Computed values

- MgCuP in P-62m: LDA (remark: doubtful: it includes the strain energy of another functional's geometry) formation energy -0.5 eV/atom
- Tl2H2I3Br in Fmm2, orthorhombic: r2SCAN mean distance from I to its nearest neighbour 1.978 Å
- CoNi7 in Fm-3m: WC (remark: doubtful) density of states within about 0.2 eV of the Fermi level 1.551 states/eV per atom
- ZrOSe in P4/nmm, tetragonal: PBEsol (remark: without LO-TO splitting) highest zone-center phonon 527 cm-1
- Al5PAs4 in Imm2, orthorhombic: r2SCAN density 3.453 g/cm³, mean distance to the nearest neighbour 2.425 Å, lattice constant a 3.987 Å, lattice constant b 19.93 Å, lattice constant c 5.635 Å, mean distance from the Al site to its 4 nearest neighbours 2.441 Å
- Heusler FeCo2Ga, +2.4% biaxial strain in the (001) plane, other dimensions held: HSE06 magnetic moment 1.6 μB/atom [observed: unstrained FeCo2Ga (Fm-3m): saturation moment per atom 1.292 μB]
- La4Se5S in P-1, triclinic: PBEsol static dielectric constant 18
- FeCu3 in P4/mmm: PET-OMat-S (machine-learned potential) (remark: doubtful) shear modulus (Hill average) 40.11 GPa, Young's modulus (Hill average) 109.2 GPa, Poisson's ratio (Hill average) 0.361
- HfSSe in P3m1, at 1 GPa: HSE06+D3(BJ) volume 22 Å³/atom
- Ba4CoCuO6 in C2/m, monoclinic: HSE06 (remark: doubtful: the cell and its end members may not have kept one structure) energy of mixing from Ba2CuO3 and Ba2CoO3 in the Immm structure -59.30 meV/atom
- RbHBrI in Pm: LDA (remark: doubtful) hole mass (harmonic mean over directions) 0.854 m_e
- GaAl3AsP2Sb in Amm2: HISS computed band gap 1.4 eV
- MgSnF6 in Fm-3m, cubic: DD-r2SCANH computed band gap 12.2 eV
- BaCa3Se4 in P4/mmm, tetragonal, at 4 GPa: AM05 computed smallest direct gap 1.851 eV
- Mn8BC3 in P422, tetragonal: PET-OMat-S (machine-learned potential) bulk modulus 256 GPa
- Zn4SeS2Te in Cm, monoclinic: r2SCAN+D3(BJ)-ATM formation energy -0.8 eV/atom
- Fe6Co4NiPd in C2/m, monoclinic: LDA (remark: doubtful: it includes the strain energy of another functional's geometry) formation energy 0.1 eV/atom
- HfMoS3Te in P3m1, trigonal, +1.6% biaxial strain in the (0001) plane, other dimensions held: r2SCAN+rVV10 computed band gap 0.0 eV
- calcite-type ZnCO3, at 6 GPa: LDA volume 9 Å³/atom [observed: ZnCO3 (R-3c) at ambient pressure: volume 9.39 Å³/atom (diffraction)]
- NbV2Au9 in P-3m1, trigonal: HSEsol computed band gap 0.0 eV
- MgPtIn in I4mm, tetragonal: WC formation energy -0.5 eV/atom
- LaAgInGa2 in Imm2, orthorhombic: PBEsol volume 22 Å³/atom
- Mg2HgTe3 in Cc, monoclinic: DD-RSH-CAM computed band gap 2.2 eV
- AlIn3N4 in P-43m, cubic: GFN1-xTB (tight binding) lowest optical phonon at the zone centre (negative if imaginary) 85.43 cm⁻¹
- BaSr5SSe3Te2 in Cm, monoclinic, -1.6% uniaxial strain along [100]: HSE06 lattice constant a 19.57 Å, lattice constant b 4.549 Å, lattice constant c 9.119 Å, density 4.610 g/cm³, mean distance to the nearest neighbour 3.141 Å, shortest distance from Ba to its first shell of neighbours 3.203 Å
- PbSn in P-6m2, hexagonal: HSE06 density of states within about 0.2 eV of the Fermi level 0.084 states/eV per atom
- Ni2Zn2Ge in P-3m1, trigonal: MS2 (remark: doubtful: it includes the strain energy of another functional's geometry) formation energy -0.2 eV/atom
- Hg3Se2Te in P3m1, trigonal: PET-OMat-S (machine-learned potential) volume 33 Å³/atom
- Mg2Ru2O8ClF in Cm, monoclinic: PBEsol volume 17 Å³/atom
- Cs4TlCl5 in I4, -2.4% uniaxial strain along [100]: PBEsol static dielectric constant 8
- CuAu-ordered CuAlS2: r2SCAN shear modulus (Hill average) 38.17 GPa, Young's modulus (Hill average) 100.4 GPa, elastic constant C11 160.3 GPa, elastic constant C12 45.48 GPa, elastic constant C13 72.15 GPa
- Pb2HfTiO6 in R3, rhombohedral: B3LYP computed smallest direct gap 4.318 eV